Crystal  Space group  Case  Functional  Remark  Result  measured
PdPb2  I4/mcm  -  DFT (PBEsol)  -  volume per atom 22.9 A^3/atom  volume 22.95 Å³/atom (diffraction)
B1 YS  -  -  RPBE  -  C33 209 GPa; C44 21.9 GPa; C66 21.9 GPa  C44 30 GPa
rock-salt NaF  Fm-3m  -  DFT (PBE)  without LO-TO splitting  highest optical phonon frequency at Γ 224 cm⁻¹  highest zone-centre phonon 250.5 cm⁻¹
orthorhombic perovskite NdScO3  -  -  HSE06 hybrid DFT  -  ε_inf 4.24  -
Cs2SnI6 double perovskite  -  -  r2SCAN meta-GGA  -  calculated electronic band gap 0.44 eV  -
M'-YTaO4  P2/c  -  r2SCANh  -  volume per atom 12.2 A^3/atom  volume 12.22 Å³/atom (diffraction)
L12 ZrRh3  Pm-3m  -  revPBE  -  volume per atom 15.7 A^3/atom  volume 14.68 Å³/atom (diffraction)
RbOs2O6  Fd-3m  -  r2SCANh  in its own antiferromagnetic order  total magnetic moment per atom 0.00 μB per atom  -
Pb2(VO)3(SeO3)5  Pnma  -  r2SCANh  -  calculated electronic band gap 3.19 eV  Pb2(VO)3(SeO3)5 (orthorhombic): band gap 3.14 eV
CePt  Cmcm  -  PBE0  -  total magnetic moment per atom 0.60 μB per atom  -
A15 Cr3Ga  Pm-3n  -  vdW-DF2  -  formation enthalpy 0.10 eV per atom  formation enthalpy -47.2 kJ/mol, or -0.1223 eV/atom (powder, 298 K, direct synthesis calorimetry)
InPS4  I-4  -  vdW-DF2  -  volume per atom 26.9 A^3/atom  volume 23.87 Å³/atom (diffraction)
Mo2BC  Cmcm  -  LAK  -  sound velocity, longitudinal 8.18 km/s; S-wave velocity VS 4.70 km/s; T_Debye 708 K  Debye temperature 529 K (complex orthorhombic, calorimetric, nominal composition)
ceria (CeO2)  -  -  B3LYP  -  ε_inf 5.93  electronic permittivity 5.31 (fluorite)
YAu3  Pmmn  -  DFT-LDA  -  cell length a 4.927 Å; cell length b 5.982 Å; cell length c 5.046 Å  -
3C-AlN  -  -  PET-MAD, harmonic, on a structure that the potential relaxed and DFT didn't  -  ωTO(Γ) 661 cm⁻¹  zone-centre TO phonon 655 cm⁻¹ (zincblende)
CaI2  P-3m1  on the r2SCAN+rVV10 structure  r2SCAN0  -  calculated electronic band gap 5.54 eV  band gap 6.0 eV
1T-SnS2  -  -  rVV10  without LO-TO splitting  highest optical phonon frequency at Γ 313 cm⁻¹  highest zone-centre phonon 339 cm⁻¹ (single crystal, room-temperature far-infrared reflectivity)
MoBr3  Pmmn  -  DFT (PBE)  -  spin contribution to the Mo magnetic moment 1.61 Bohr magnetons  -
GdAs  Fm-3m  -  optB88-vdW  -  cell length a 5.885 Å  a = 5.86 Å (NaCl structure)
strontianite (SrCO3)  -  -  B3LYP  -  calculated electronic band gap 6.72 eV  -
iridarsenite (IrAs2)  P2_1/c  -  B3LYP  -  calculated electronic band gap 1.52 eV  optical gap 1.0 eV (300 K, direct, approximate)
half-Heusler TiNiSn  -  -  r2SCAN, at 300 K with vibrations  -  volume per atom 17.3 A^3/atom  volume 17.44 Å³/atom (diffraction)
EuCd2P2  P-3m1  -  r2SCANh  -  calculated direct band gap 0.79 eV  band gap 1.23 eV (4 K, infrared transmission edge)